First-principles data

LaNi4Cu (P-6m2), +1% uniaxial strain along [0001] by DFT (PBEsol) -> atomic volume 14.0 Å3/atom
HfSiC2 (No. 115) by DFT-LDA -> atomic volume 12.7 Å3/atom
SrBiCuSe3 (No. 63) by PBE+D3(BJ) -> atomic volume 24.6 Å3/atom
Hf3P2S3 (No. 189) by DFT (PBE) -> atomic volume 19.5 Å3/atom
NiAuSn2 (No. 164) by PET-OMat-S (machine-learned potential) -> atomic volume 20.2 Å3/atom
ZnCr2O2Se2 (Cm), no spin by DFT (PBEsol) -> atomic volume 13.9 Å3/atom
Mn3Sn (P63/mmc), no spin by revTPSS -> atomic volume 12.8 Å3/atom
gallium(III) nitride (GaN), uniaxial [0001] strain of +1% by PET-OMAD-S (machine-learned potential) -> atomic volume 11.5 Å3/atom; vs experimental value: unstrained GaN (P63mc): volume 11.52 Å³/atom (diffraction)
HfWVC3 (No. 164), P = 10 GPa by MACE-MPA-0 (machine-learned potential) -> atomic volume 10.3 Å3/atom
NbPO5 (Cc) by DFT (PBE) (remark: doubtful: the cell's symmetry or starting geometry may have kept it from a lower structure) -> atomic volume 12.0 Å3/atom; vs experimental value: NbPO5 (P4/n): volume 11.97 Å³/atom (diffraction)
rock-salt zinc(II) oxide (No. 225), (001) biaxial strain, ε = -1% by DFT-LDA -> atomic volume 9.3 Å3/atom; vs experimental value: unstrained ZnO (P63mc): volume 11.90 Å³/atom (298 K, diffraction)
Pb3Ti2SnO9 (No. 123), P = 6 GPa by DFT (PBEsol) -> atomic volume 12.2 Å3/atom
cadmium diarsenide (CdAs2) (No. 98) by DFT (PBEsol) -> atomic volume 24.5 Å3/atom
In4TeSe2S (No. 42), (001) biaxial strain, ε = -3% by PET-OMat-S (machine-learned potential) -> atomic volume 28.8 Å3/atom
GeTiO4 (No. 216) by rigid-ion Morse (force field) -> atomic volume 22.0 Å3/atom
calcium zirconium oxide (CaZrO3) (No. 156), (0001) biaxial strain, ε = -2% by DFT (PBE) -> atomic volume 12.6 Å3/atom; vs experimental value: unstrained CaZrO3 (Pm-3m): volume 12.99 Å³/atom (diffraction)